Measurements on RhSe2 (Pa-3) find a volume of 17.84 Å³/atom (diffraction).
Q: What does DFT-PBEsol give for pyrite-type RhSe2 (Pa-3) (remark: doubtful)?
A: The volume is 17.9 Å³ per atom.

When ZnSiO3 (C2/c) is measured, the volume is 11.05 Å³/atom (diffraction).
Q: What does rigid-ion Morse (force field) give for ilmenite-type ZnSiO₃?
A: The volume is 9.1 Å³ per atom.

Task: estimate the SevenNet-l3i5 (machine-learned potential) result for SiGe (P-6m2).
Answer: volume 22.0 Å³ per atom

Task: estimate the r²SCAN+D3(BJ) result for TiNbCAs (P4/mmm, #123).
Answer: volume 14.0 Å³ per atom

Q: What does WC give for PtCu₂Al (Fm-3m, #225)?
A: The volume is 13.1 Å³ per atom.

As measured, RbF (Fm-3m) has a volume of 22.43 Å³/atom (diffraction).
Task: estimate the DFT-PBE result for rock-salt RbF (Fm-3m, #225).
Answer: volume 23.6 Å³ per atom

Measurements on ScSb (Fm-3m) find a volume of 25.05 Å³/atom (diffraction).
Q: What does SevenNet-l3i5 (machine-learned potential) give for rock-salt ScSb (Fm-3m)?
A: The volume is 25.6 Å³ per atom.

Experiment gives SnP3 (R-3m) a volume of 20.65 Å³/atom (diffraction).
Q: What does DFT-PBEsol give for SnP₃ (R-3m, #166)?
A: The volume is 20.2 Å³ per atom.